compound	space group	case	functional	remark	result	measured
Ge4Si2Ta3	C222	-1% uniaxial strain along [001]	r2SCAN	-	a-axis length 4.920 Å; b 8.521 Å; c-axis length 6.613 Å; density ρ 10.66 g/cc; average nearest-neighbor distance 2.585 Å; shortest bond length from Ta to its first coordination sphere 2.604 Å	-
211 MAX phase AlCZr2	-	-0.5% uniaxial strain along [0001]	r2SCAN	-	a-axis length 3.323 Å; c-axis length 14.50 Å; density ρ 5.303 g/cc; average nearest-neighbor distance 2.484 Å; shortest bond length from Zr to its first coordination sphere 2.297 Å; first-shell Zr bond distance (max.) 2.297 Å	unstrained AlCZr2 (P63/mmc): a = 3.324, c = 14.571 Å (polycrystal, XRD), density 5.3 g/cm³ (theoretical density from lattice parameters)
HfO6Sr2Zr	Amm2	at 6 GPa	AM05	doubtful	m_h* (harmonic average over directions) 1.235 m₀	-
tetragonal Bi2O9SrTa2	-	-2% biaxial strain in the (001) plane	SCAN	-	calculated E_g (direct) 2.902 eV	unstrained Bi2O9SrTa2 (Cmc21): band gap 3.94 eV (photoconductivity)
Ba2TiPbO6	Fm-3m	-	PBE	-	m_e* 0.37 m₀	-
CNNbSi	P4/mmm	-	MACE-MPA-0 (machine-learned potential)	without LO-TO splitting	highest Γ-point phonon frequency 391 cm^-1	-
AsIn4P3	Cm	+0.5% biaxial strain in the (001) plane	r2SCAN	-	calculated E_g 0.77 eV	-
RbZn4As3	P4/mmm	-0.8% uniaxial strain along [110]	PBEsol	-	mean lateral strain ε_lat 0.306 %	-
NaNbO3	R3m	+0.8% biaxial strain in the (0001) plane	PBEsol	-	volume per atom 12.5 A^3/atom	unstrained NaNbO3 (Pbcm): volume 11.92 Å³/atom (diffraction)
NbP	Fm-3m	-	PBEsol	-	density ρ 6.510 g/cc; average nearest-neighbor distance 2.509 Å; a-axis length 5.019 Å; shortest Nb nearest-neighbor distance 2.509 Å	NbP (tetragonal, I41md): density 6.5 g/cm³ (298 K)
MoN2Ru	Cmc21	-	r2SCAN	-	density of states N(E) averaged over approximately E_F ± 0.4 eV 0.577 states/eV per atom	-
Cd4Se3Te	P3m1	-	PBEsol	-	formation energy from the elements -0.50 eV/atom	-
InGa2Al2As5	Cm	-1% biaxial strain in the (001) plane	r2SCAN	-	first-shell Ga bond distance (max.) 2.463 Å; out-of-plane strain normal to (001) 0.766 %	-
AgCs2F6Y	Fm-3m	+4.5% biaxial strain in the (110) plane	AM05	-	m_e* 0.60 m₀	-
Si2TiZr	Pmn21	+1% biaxial strain in the (001) plane, other dimensions held	MACE-MPA-0 (machine-learned potential)	-	E_strained − E_unstrained 3.657 meV atom⁻¹; avg. in-plane stress (+ = tension) 3.531 GPa	-
CdLi2Se4Si	I-4	-	MACE-MPA-0 (machine-learned potential)	-	volume per atom 25.0 A^3/atom	-
In4Se3S	P3m1	-	PBE+D3(BJ)	-	m_h* (harmonic average over directions) 0.159 m₀; arithmetic mean of the Voigt and Reuss shear moduli 15.13 GPa; Young's modulus E in the Hill approximation 38.62 GPa; single-crystal elastic constant C11 66.41 GPa; single-crystal elastic constant C12 22.21 GPa	-
GdMg2Pt9	P4/mbm	-	PBE+U	-	a-axis length 9.022 Å; c-axis length 5.257 Å	-
BaLi2SnSe4	I-42m	-	PBE	-	volume per atom 27.9 A^3/atom	-
SnGe3O4	Pm	-	rev-vdW-DF2	-	average nearest-neighbor distance at the 3-coordinate O site 2.014 Å	-
AlBaHSi	P3m1	-1% biaxial strain in the (0001) plane	revPBE	-	m_e* 0.29 m₀	-
BrClIn2O2	Pmm2	-	SevenNet-0+D3(BJ) (machine-learned potential)	-	volume per atom 21.0 A^3/atom	-
WSTe	-	sheet, -1% biaxial strain in its plane	Stillinger-Weber (force field)	-	E_strained − E_unstrained 2.397 meV atom⁻¹; avg. in-plane σ_2D (tension > 0) -1.214 N/m	-
Se4SnTa	-	2D sheet	PBE	-	vacuum work function 5.32 eV	-